Computed values

| Formula | Symmetry | Case | Theory | Remark | Result | experiment |
|---|---|---|---|---|---|---|
| MgZn4S5 | R3m | -1.5% biaxial strain in the (0001) plane | PBE+D3 | - | electron effective mass 0.19 m₀ | - |
| Pb4MnS2Te3 | C2/m | +3% biaxial strain in the (001) plane | DFT (PBEsol) | - | largest local magnetic moment (spin contribution) 4.221 Bohr magnetons; strain energy per atom 12.30 meV per atom; average of the two in-plane principal stresses (tension taken as positive) 2.270 GPa | - |
| ZrTaC2 | R-3m | ε_[0001] = +2%, uniaxial | DFT (LDA) | - | atomic volume 11.7 Å3/atom | - |
| Hf2Co12P7 | P-6 | spin-unpolarized | LAK | - | computed energy gap 0.00 eV | - |
| Y2Tl5In | I4/mmm | - | MACE-MPA-0 (machine-learned potential) | - | c44 29.46 GPa; Poisson's ratio (Voigt–Reuss–Hill average) 0.300; polycrystalline P-wave velocity 2.820 km/s; shear sound speed (polycrystalline) 1.508 km/s; Debye temperature from elastic constants 167.2 K | - |
| LiSbTe2 | Imma | - | PET-OMat-S (machine-learned potential) | - | bulk modulus K 41 GPa | - |
| Ti2Nb2MoN5 | Cm | +1.2% biaxial strain in the (001) plane | PET-OMAD-S (machine-learned potential) | - | strain energy per atom 4.054 meV per atom; average of the two in-plane principal stresses (tension taken as positive) 5.294 GPa | - |
| Ca3Hf3Al2C2 | P-4m2 | - | PET-OMat-S (machine-learned potential) | without LO-TO splitting | maximum zone-center phonon frequency (no LO-TO splitting) 581 cm^-1 | - |
| FeCoB2 | I-4m2 | - | DFT (LDA) | doubtful: it includes the strain energy of another functional's geometry | formation energy per atom -0.51 eV/atom | - |
| BiInS2Te | Imm2 | under an applied pressure of 1 GPa | DFT (LDA) | - | electron effective mass 0.66 m₀ | - |
| chromium trioxide | Ama2 | ε_[001] = +1.5%, uniaxial | DFT (r2SCAN) | - | computed energy gap 2.11 eV | unstrained CrO3 (Ama2): optical gap 2.0 eV (crystalline) |
| Ge9C | Cm | - | DFT (PBE) | - | formation energy per atom 0.23 eV/atom | - |
| AuCuPb4Sn4 | C2 | under biaxial strain of +2% in the (001) plane, other dimensions fixed | PET-OMat-S (machine-learned potential) | - | strain energy per atom 5.656 meV per atom; average of the two in-plane principal stresses (tension taken as positive) 1.534 GPa | - |
| hafnium silicate | P-421m | - | DFT (PBE) | - | atomic volume 10.3 Å3/atom | HfSiO4 (I41/amd): volume 10.73 Å³/atom (diffraction) |
| ScInN2 | R-3m | - | WC | doubtful: it includes the strain energy of another functional's geometry | formation energy per atom -1.13 eV/atom | - |
| Mg4S3Te | P3m1 | - | DFT (PBEsol) | doubtful | ⟨ε∞⟩ 4.647; polarization-averaged long-wavelength refractive index 2.156 | - |
| hafnium titanate | P21/c | - | PBE+U | doubtful: it includes the strain energy of another functional's geometry | total energy with respect to the P4/mmm structure -138.4 meV per atom | - |
| niobium phosphide | I41md | - | MACE-MPA-0 (machine-learned potential) | - | atomic volume 15.5 Å3/atom | - |
| B2 WMo | - | - | CHGNet 0.3.0 (machine-learned potential) | - | atomic volume 16.0 Å3/atom | - |
| Ga6N3P2As | P3m1 | - | DFT (PBEsol) | - | formation energy per atom -0.21 eV/atom | - |
| germanium | - | - | DFT (PBEsol) | - | atomic volume 23.5 Å3/atom | volume 22.63 Å³/atom (298 K, diffraction) |
| Ni3Sb | Pm-3m | - | DFT (PBEsol) | - | lowest ω_opt(Γ) (< 0 if imaginary) 149.4 cm^-1 | - |
| LiAuO | Fddd | under an applied pressure of 10 GPa | DFT (r2SCAN) | - | computed min. direct gap 0.263 eV | - |
| In2GaN3 | Pm | ε_[010] = -2.4%, uniaxial | DFT (PBEsol) | - | atomic volume 13.9 Å3/atom | - |